MACE-MPA-0 (machine-learned potential) run on GaAl₃O₆ [R3] finished: Hill-averaged shear modulus G_H = 128.3 GPa, E_Hill = 323.7 GPa, elastic tensor component C11 = 424.2 GPa, elastic tensor component C12 = 159.2 GPa, elastic tensor component C13 = 117.7 GPa, elastic tensor component C33 = 398.7 GPa
PBEsol run on Pb₄SSe₂Te [Cm], +1.5% biaxial strain in the (100) plane finished: lattice constant a = 14.17 Å, b-axis length = 4.405 Å, unit-cell parameter c = 7.617 Å, volumetric mass density = 8.137 g/cm³, mean distance to the closest neighbouring atom = 3.035 Å, smallest first-neighbour distance of selenium = 3.053 Å
r²SCAN run on K₂V₄O₉ [C2/m] finished: net magnetic moment μ = 0.27 μ_B/atom
PBEsol run on Mg₃HgTe₄ [P4̄3m], at 2 GPa finished: volumetric mass density = 5.070 g/cm³, mean distance to the closest neighbouring atom = 2.746 Å, mean bond length between the Mg site and its 4 nearest neighbours = 2.740 Å
PBEsol run on ZrHf2C2Si [P3m1], -1.2% biaxial strain in the (0001) plane finished: density of states N(E) averaged over approximately E_F ± 0.2 eV = 0.264 states/eV per atom, ΔE vs. the undeformed cell = 4.868 meV atom⁻¹, direction-averaged in-plane stress σ_ip (positive for tension) = -4.592 GPa
PBE+U run on Ba₂NiSbO₆ [Fm3̄m] finished: net magnetic moment μ = 0.30 μ_B/atom
PBEsol run on NbWAl₆ [P4/mmm], at 8 GPa finished: density of states N(E) averaged over approximately E_F ± 0.2 eV = 0.428 states/eV per atom
r²SCAN run on alpha-quartz BeF2 [P3121] finished: mean atomic volume = 10.8 Å³ per atom [expt.: volume = 11.21 Å³/atom (100 K, diffraction)]